DFT results

formula; symmetry; system; experiment; method; volume [Å³ per atom]
Co4HfAl3; #229; -; -; PET-OMat-S (machine-learned potential); 12.7
MgHfTa2O8; C2; +0.5% uniaxial strain along [001]; -; DFT-PBE; 11.3
LaAg2Al3; #191; -; -; DFT-PBE; 20.3
AgTaO3; #167; -; AgTaO3 (R3c): volume = 12.10 Å³/atom (diffraction); PET-MAD-S 1.6 (machine-learned potential); 12.0
In2S3; #166; under biaxial strain of -0.75% in the (0001) plane; unstrained In2S3 (R-3c): volume = 21.83 Å³/atom (diffraction); r2SCAN+rVV10; 22.2
CsCl-type RuSi; -; -; -; DFT-r2SCAN; 12.4
V2O5; #10; at 5 gigapascals; V2O5 (Pmmn) at ambient pressure: volume = 12.91 Å³/atom (diffraction); SevenNet-l3i5 (machine-learned potential); 12.3
ordered W0.5Mo0.5Te2; #187; at 4 gigapascals; -; rev-vdW-DF2; 23.7
PbSiF6; #148; under biaxial strain of -1% in the (10-10) plane; -; DFT-PBEsol; 13.1
ilmenite-type ZnSiO3; -; -; ZnSiO3 (C2/c): volume = 11.05 Å³/atom (diffraction); DFT-PBEsol; 9.0
ordered CdS0.375Se0.625; #160; -; -; DFT (LDA); 25.6
Cu2ScAlO4; P2/m; -; -; SevenNet-l3i5+D3(BJ) (machine-learned potential); 11.3
ordered SnS0.8Se0.2; #139; -; -; DFT-PBE; 26.0
zinc-blende ZnSe; F-43m; -; volume = 22.55 Å³/atom (diffraction); DFT-PBEsol; 22.4
V6CoNi; #200; -; -; MACE-MPA-0 (machine-learned potential); 12.5
CuNbO3; #167; -; CuNbO3 (C2/m): volume = 13.54 Å³/atom (diffraction); SevenNet-l3i5 (machine-learned potential); 11.4
Pb3SnSe4; P4mm; -; -; DFT (LDA); 26.7
Co3PdPt3; R3; -; -; PET-OMat-S (machine-learned potential); 13.8
hexagonal CdTe; -; initial structure: wurtzite; CdTe (F-43m): volume = 34.01 Å³/atom (diffraction); bond-order (force field); 34.1
Mg2BiVO6; Cmcm; -; -; PBE+U; 13.9
rock-salt PbS; -; uniaxial strain ε = +1.5% along [001]; unstrained PbS (Fm-3m): volume = 25.91 Å³/atom (150 K, diffraction); PET-OMat-S (machine-learned potential); 27.4
MgAu3; #221; -; MgAu3 (Cmcm): volume = 16.92 Å³/atom (diffraction); SCAN; 16.7
Zn2TiSnO6; #146; -; -; rigid-ion Morse (force field); 10.8
SnSrTi2O6; #99; -; -; DFT-PBEsol; 12.1
TlScTe2; #166; -; -; DFT-PBEsol; 30.3
GeSc2Se2Te2; #119; under biaxial strain of +0.8% in the (001) plane; -; DFT (LDA); 25.3
NiAg2Al3; #123; under biaxial strain of -0.75% in the (001) plane; -; DFT-PBEsol; 14.6
Hf3Zr3TiN7; #107; under biaxial strain of -1.2% in the (100) plane; -; DFT-PBE; 11.4
Mg2ScV; #47; in the ferromagnetic phase; -; PW91; 20.6
SnPtS2Se2; #6; -; -; DFT (LDA); 20.5
Au3Ag4In5; #8; -; -; SevenNet-0 (machine-learned potential); 21.1
Ge2Sc2Te5; P-3m1; -; -; rVV10; 29.8